Calculated properties

LDA predicts that Cd6Se4TeS [No. 8] (remark: doubtful: it includes the strain energy of another functional's geometry) has an enthalpy of formation of -0.5 eV/atom. PBEsol gives Ta3PtN [Pm-3m] a theoretical band gap of 0.0 eV. Experimentally, MgCO3 (R-3c) has a shear modulus of 68 GPa (Voigt-Reuss-Hill average of ultrasonic constants), a Young's modulus of 169.7 GPa (magnesite), a C11 of 259 GPa (ultrasonic), a C12 of 75.6 GPa (magnesite, 298 K), a C13 of 59.6 GPa (Brillouin spectroscopy) and a C33 of 156 GPa (magnesite, 298 K). PET-OMAD-S (machine-learned potential) predicts that magnesite (magnesium carbonate) [No. 167] has a Hill-averaged shear modulus G_H of 72.61 GPa, a Young's modulus (Voigt–Reuss–Hill average) of 178.7 GPa, an elastic stiffness constant C11 of 264.6 GPa, an elastic stiffness constant C12 of 67.45 GPa, an elastic stiffness constant C13 of 51.28 GPa and an elastic stiffness constant C33 of 158.2 GPa. PBEsol predicts that Pb3Ge5 [Amm2] (+0.75% biaxial strain in the (010) plane) has a lowest optical phonon frequency at Γ (imaginary shown as negative) of 18.91 cm^-1. r2SCAN gives KAgTe [No. 194] an electron effective mass m* of 0.11 m0. GW (G0W0@HSE06) gives ScAl3N4 [No. 38] (-1% biaxial strain in the (010) plane) a theoretical minimum vertical band gap of 4.971 eV. LDA predicts that Ga2C [No. 194] has an average DOS within approximately ±0.2 eV of the Fermi level of 0.101 states/eV per atom. PBEsol predicts that RbLi2Bi [Pmmn] has a Hill-averaged shear modulus G_H of 10.25 GPa, a Young's modulus (Voigt–Reuss–Hill average) of 25.26 GPa, a Γ-point frequency of the computational cell's topmost phonon branch of 377.6 cm^-1, a ν_VRH of 0.232, a longitudinal wave speed c_L in a polycrystal of 2.637 km/s and a transverse sound velocity v_t of the polycrystalline aggregate of 1.557 km/s. ωB97X predicts that CdI2-type silicon disulfide [No. 164] has a theoretical minimum vertical band gap of 7.589 eV. LDA (VWN) predicts that Nb3In [Pm-3n] has an average DOS within approximately ±0.4 eV of the Fermi level of 1.368 states/eV per atom. PBEsol predicts that Gd2Co5IrPt4 [Immm] has a mean nearest-neighbour (NN) distance of cobalt for a coordination number of 8 of 2.537 Å. SevenNet-l3i5 (machine-learned potential) gives VNi [No. 11] (-1.6% uniaxial strain along [010]) a strain energy of 1.779 meV per atom and a stress along the uniaxial loading direction (positive for tension) of -3.034 GPa. SevenNet-l3i5 (machine-learned potential) predicts that Ni2AlSi [No. 225] has a lowest optical phonon frequency at Γ (imaginary shown as negative) of 110.4 cm^-1. PBEsol gives Zr2WIn [No. 123] an average DOS within approximately ±0.2 eV of the Fermi level of 0.588 states/eV per atom, a mean Fermi speed of 4.132 10⁵ m/s, a Hill-averaged shear modulus G_H of 53.28 GPa, a Young's modulus (Voigt–Reuss–Hill average) of 140.9 GPa, an elastic stiffness constant C11 of 214.0 GPa and an elastic stiffness constant C12 of 106.4 GPa. PET-OMAD-S+D3(BJ) (machine-learned potential) gives hydrogen fluoride [No. 36] (at 1 GPa) (remark: doubtful: it relaxed to a cell whose proportions differ from the given one's by over 8%; without LO-TO splitting) a highest optical phonon frequency at Γ of 2570 cm^-1. r²SCAN+D3(BJ) predicts that TlIn3H4Te4 [P1] (remark: doubtful: the result may have an error that comes from the set-up or the analysis) has a lowest optical phonon frequency at Γ (imaginary shown as negative) of -91.30 cm^-1. As measured, ZnGa2Te4 (I-4) has a band gap of 1.35 eV (defect chalcopyrite, 298 K, structure uncertain). SOGGA predicts that defect chalcopyrite zinc gallium telluride [No. 82] has a theoretical minimum vertical band gap of 1.055 eV. PBEsol gives Ti4SbN2S [No. 187] (on the lattice of Ti4AsN2S) a basal-plane ρ_e-ph at 300 K of 20.05 μΩ·cm, a c-axis ρ_e-ph at 300 K of 27.75 μΩ·cm, a λ_e-ph of 0.314 and an electron mean free path at 300 K of 7.808 nm. r2SCAN gives Hf2ZrCo3Ni3Ga3 [No. 44] (remark: doubtful) an enthalpy of formation of -0.5 eV/atom. HSE06 predicts that HgCd2TeSe2 [Cm] has a mean atomic volume of 31 Å^3/atom. r2SCAN gives Cd2HgBe2S5 [No. 160] a mean atomic volume of 21 Å^3/atom. PET-OMat-S (machine-learned potential) gives Ga5P4As [No. 160] an elastic stiffness constant C44 of 42.44 GPa, a ν_VRH of 0.232, a hardness (Vickers, empirical estimate) of 7.121 GPa, a longitudinal wave speed c_L in a polycrystal of 5.640 km/s, a transverse sound velocity v_t of the polycrystalline aggregate of 3.334 km/s and a Debye temperature from elastic constants of 395.9 K. r2SCAN gives Ta4WC2N3 [P3m1] a mean atomic volume of 11 Å^3/atom. PBEsol predicts that LiHg2BSe4 [I-4] has a compression modulus of 50 GPa. PBEsol predicts that Sc3HfTa2P6 [No. 12] has a mean atomic volume of 17 Å^3/atom. r2SCAN predicts that InGa3As2Sb2 [No. 38] has a lattice constant a of 4.258 Å, a unit-cell parameter b of 8.489 Å, a lattice parameter c of 12.06 Å, a ρ of 5.465 g/cm³ and an avg. NN distance r_NN of 2.556 Å. GFN1-xTB (tight binding) gives Ti6SeO5 [No. 189] (+2% biaxial strain in the (10-10) plane, other dimensions held) (remark: doubtful: the gap is so narrow that the bands may be crossed or inverted) a theoretical minimum vertical band gap of 0.042 eV. PBEsol gives CaTiPt2Sn [I-4m2] (on the lattice of CaTiPt2Al) a lowest optical phonon frequency at Γ (imaginary shown as negative) of 84.31 cm^-1. r²SCAN+D3(BJ) gives In2SeS [No. 8] (+2% uniaxial strain along [010]) (remark: doubtful: two programs disagree under rev-vdW-DF2) a lattice parameter c of 4.543 Å and a longest Se–neighbour distance in the first coordination sphere of 2.691 Å. r2SCAN predicts that BaCu [No. 166] has a room-temperature resistivity of 31 μΩ·cm. PBEsol gives CsRb2LaI6 [No. 146] a mean atomic volume of 54 Å^3/atom. HSE12s predicts that PtCd3 [No. 123] has an average DOS within approximately ±0.2 eV of the Fermi level of 0.271 states/eV per atom.